hafnium niobium oxide HfNbO₄ (P2₁/c) | MACE-MPA-0 (machine-learned potential) | VRH shear modulus G 72.76 GPa | VRH Young's modulus 195.3 GPa | VRH Poisson's ratio 0.342 | longitudinal acoustic velocity (polycrystalline average) 6.402 km s⁻¹ | S-wave velocity of the polycrystalline material 3.135 km s⁻¹ | Debye characteristic temperature from elastic data 451.2 K
cobalt tungsten chromium oxide Co₂WCrO₈ (P2) | SevenNet-l3i5 (machine-learned potential) | VRH shear modulus G 73.93 GPa | VRH Young's modulus 198.7 GPa | VRH Poisson's ratio 0.344 | longitudinal acoustic velocity (polycrystalline average) 6.776 km s⁻¹ | S-wave velocity of the polycrystalline material 3.305 km s⁻¹ | Debye characteristic temperature from elastic data 515.7 K
platinum cobalt silicide PtCoSi (F4̄3m) | PET-OMat-S (machine-learned potential) | VRH shear modulus G 65.21 GPa | VRH Young's modulus 175.8 GPa | elastic stiffness coefficient c11 341.5 GPa | elastic stiffness coefficient c12 119.0 GPa | elastic stiffness coefficient c44 44.92 GPa | VRH Poisson's ratio 0.348
LuPtBi (P-43m) | PET-OMAD-S (machine-learned potential) | VRH shear modulus G 28.17 GPa | VRH Young's modulus 76.30 GPa | highest Gamma-point phonon wavenumber of the calculated cell 151.5 cm^-1 | energy relative to the ordered F4̄3m structure 196.8 meV/atom
wurtzite GaP (P6₃mc) | DFT (PBEsol) | VRH shear modulus G 52.65 GPa | VRH Young's modulus 130.7 GPa | elastic stiffness coefficient c11 161.1 GPa | elastic stiffness coefficient c12 53.22 GPa | elastic stiffness coefficient c13 35.21 GPa; vs experiment: GaP (F-43m): Young's modulus 140 GPa; GaP (zincblende, F-43m): shear modulus 58 GPa (isotropic polycrystal average)
ruthenium germanide RuGe (Pm3̄m) | DFT (r2SCAN) | VRH shear modulus G 73.29 GPa | VRH Young's modulus 199.2 GPa | elastic stiffness coefficient c11 435.3 GPa | elastic stiffness coefficient c12 135.4 GPa | elastic stiffness coefficient c44 43.36 GPa | VRH Poisson's ratio 0.359
hafnium niobium silicide HfNb₂Si₃ (Cmmm) | PET-OMAD-S (machine-learned potential) | VRH shear modulus G 54.54 GPa | VRH Young's modulus 146.5 GPa | VRH Poisson's ratio 0.343 | longitudinal acoustic velocity (polycrystalline average) 5.428 km s⁻¹ | S-wave velocity of the polycrystalline material 2.654 km s⁻¹ | Debye characteristic temperature from elastic data 352.0 K
Mn₆InSn intermetallic (P6̄m2) | PET-OMat-S (machine-learned potential) (remark: not the ground state) | VRH shear modulus G 54.26 GPa | VRH Young's modulus 139.3 GPa | elastic stiffness coefficient c11 163.5 GPa | elastic stiffness coefficient c12 72.54 GPa | elastic stiffness coefficient c13 63.09 GPa | elastic stiffness coefficient c33 258.7 GPa
Bi2RuAlO6 (R-3) | MACE-MPA-0 (machine-learned potential) | VRH shear modulus G 46.90 GPa | VRH Young's modulus 123.6 GPa | VRH Poisson's ratio 0.318 | longitudinal acoustic velocity (polycrystalline average) 4.461 km s⁻¹ | S-wave velocity of the polycrystalline material 2.304 km s⁻¹ | Debye characteristic temperature from elastic data 334.8 K
scandium indium gallium oxide ScInGa₂O₆ (P3̄m1) | MACE-MPA-0 (machine-learned potential) | VRH shear modulus G 74.49 GPa | VRH Young's modulus 194.4 GPa | elastic stiffness coefficient c11 256.6 GPa | elastic stiffness coefficient c12 132.7 GPa | elastic stiffness coefficient c13 120.1 GPa | elastic stiffness coefficient c33 239.1 GPa
ScInN2 (Cm) | PET-MAD-S 1.6+D3(BJ) (machine-learned potential) | VRH shear modulus G 123.4 GPa | VRH Young's modulus 307.0 GPa
NbSi₇C₈ (R3m) | SevenNet-l3i5 (machine-learned potential) | VRH shear modulus G 102.6 GPa | VRH Young's modulus 262.2 GPa | elastic stiffness coefficient c11 364.8 GPa | elastic stiffness coefficient c12 133.5 GPa | elastic stiffness coefficient c13 92.17 GPa | elastic stiffness coefficient c33 408.2 GPa
Sb6Al2N7P (Cm) | PET-OMat-S (machine-learned potential) | VRH shear modulus G 29.18 GPa | VRH Young's modulus 76.08 GPa
potassium niobium chloride KNbCl₆ (F4̄3m) | PBE+D3(BJ) | VRH shear modulus G 4.76 GPa | VRH Young's modulus 12.65 GPa | total-energy difference E − E_P21 4.44 meV/atom | VRH Poisson's ratio 0.328 | longitudinal acoustic velocity (polycrystalline average) 2.772 km s⁻¹ | S-wave velocity of the polycrystalline material 1.401 km s⁻¹
gamma-Si₃N₄ | PET-MAD-S 1.6+D3(BJ) (machine-learned potential) | VRH shear modulus G 262.6 GPa | VRH Young's modulus 608.2 GPa | elastic stiffness coefficient c11 538.5 GPa | elastic stiffness coefficient c12 175.8 GPa | elastic stiffness coefficient c44 336.4 GPa | VRH Poisson's ratio 0.158; vs experiment: shear modulus 148 GPa (γ, spinel, nanoindentation), Young's modulus 583.8 GPa (cubic spinel (gamma), ceramic, Brillouin scattering), Poisson's ratio 0.28 (γ, 298 K)
ordered GaSe₀.₅S₀.₅ (P6̄m2) | PBE+D3(BJ) | VRH shear modulus G 20.40 GPa | VRH Young's modulus 50.93 GPa | elastic stiffness coefficient c11 100.8 GPa | elastic stiffness coefficient c12 27.61 GPa | elastic stiffness coefficient c13 11.92 GPa